Simulation summary

## tetragonal LaScP [I4/mmm]
GGA-PBEsol results
GH: 29.94 GPa
Hill Young's modulus EH: 79.20 GPa
elastic tensor component C11: 113.5 GPa
elastic tensor component C12: 49.16 GPa
elastic tensor component C13: 55.86 GPa
elastic tensor component C33: 121.8 GPa

## ε-FeSi
PET-MAD-S 1.6 (machine-learned potential) results
volume per atom: 11 Å3/atom

## monoclinic SnSiO₄ [P2]
GGA-PBEsol results
formation enthalpy: -2.1 eV atom⁻¹

## monoclinic Be₅CdO₆ [Cm]
MACE-MPA-0 (machine-learned potential) results
volume per atom: 9 Å3/atom

## trigonal SnGe₅Si₂ [P3m1], uniaxial strain ∥ [0001]: -1.5%
GGA-PBEsol results
volume per atom: 23 Å3/atom

## MnPtNi2 [Pmm2], -1.6% biaxial strain in the (010) plane
GGA-PBE results
distance from Pt to its farthest first-shell neighbor: 2.737 Å
strain along the (010) plane normal: 1.693 %

## NaCrS2O8 [C2/m]
r²SCAN results
magnetic moment: 0.2 μ_B/atom

## Fe2Co2BC [Pm], +3% uniaxial strain along [100]
PET-OMat-S (machine-learned potential) results
strain energy Es: 4.354 meV/atom
uniaxial tensile stress (negative in compression): 4.570 GPa

## 4H-SnS₂
HSE06@PBE results
calculated direct band gap: 2.348 eV
expt.: SnS2 (CdI2 type, P-3m1): smallest direct gap 2.88 eV (single crystal, forbidden direct transitions, optical absorption)

## orthorhombic Pb₃Hg₃STe₅ [Pmmm]
vdW-DF-cx results
remark: doubtful: it includes the strain energy of another functional's geometry
formation enthalpy: -0.2 eV atom⁻¹

## zincblende SiGe [F4̄3m]
Tersoff (force field) results
energy difference ΔE with respect to the Cc phase: 1.50 meV/atom

## ScAlSb2 [P3m1], at 4 GPa
AM05 results
calculated band gap Eg: 0.8 eV

## 4H-SiC [P63mc], +1% uniaxial strain along [0001]
r²SCAN results
static relative permittivity: 10
expt.: unstrained SiC (4H, P63mc): static permittivity 9.7 (300 K)

## hexagonal Fe₂Mo [P6₃/mmc], +2% equibiaxial strain in (101̄0)
GGA-PBEsol results
remark: doubtful
magnetic moment: 0.4 μ_B/atom

## cubic Nb [Im3̄m]
GGA-PBE results
volume per atom: 18 Å3/atom
expt.: volume 18.07 Å³/atom (diffraction)

## tetragonal Ge₃C [P4̄m2]
GGA-PBE results
lowest optical-branch frequency at the BZ center (negative for an imaginary mode): 97.95 cm-1

## monoclinic CoPdSi₂ [P2₁], uniaxial strain ∥ [100]: -2.4%
r²SCAN results
DOS near EF (about ±0.2 eV): 0.396 states/eV per atom
strain energy Es: 3.285 meV/atom
uniaxial tensile stress (negative in compression): -3.603 GPa

## rhombohedral PtNi₄ [R3̄m], -2% equibiaxial strain in (0001)
GGA-PBE results
cell length a: 2.561 Å
c: 31.27 Å
crystallographic density Dx: 12.05 g/cm3
⟨dNN⟩: 2.489 Å
smallest first-neighbour distance of platinum: 2.561 Å
distance from Pt to its farthest first-shell neighbor: 2.681 Å

## cubic Cd₂ZrSiO₆ [Fm3̄m]
r²SCAN results
remark: doubtful: it includes the strain energy of another functional's geometry
formation enthalpy: -2.3 eV atom⁻¹

## orthorhombic SrZrO₃ [Pnma], +1.5% equibiaxial strain in (001)
rigid-ion Morse (force field) results
volume per atom: 14 Å3/atom
expt.: unstrained SrZrO3 (Pnma): volume 13.79 Å³/atom (diffraction)

## lanarkite-type Pb₂MoO₅, uniaxial strain ∥ [100]: +1%
PBEsol+U results
calculated band gap Eg: 2.8 eV
expt.: unstrained Pb2MoO5 (C2/m): band gap 4.25 eV (single crystal, optical absorption edge)

## orthorhombic BaGe [Cmcm]
GGA-PBE results
DOS near EF (about ±0.2 eV): 0.324 states/eV per atom
⟨vF⟩: 3.344 10⁵ m/s

## C, sheet, +1% uniaxial strain in its plane, at right angles to a shortest lattice vector, other dimensions held
MACE-MPA-0 (machine-learned potential) results
remark: without LO-TO splitting
highest optical phonon frequency at Γ: 1211 cm-1

## rhombohedral HgSiN₂ [R3m]
TPSS results
calculated band gap Eg: 0.0 eV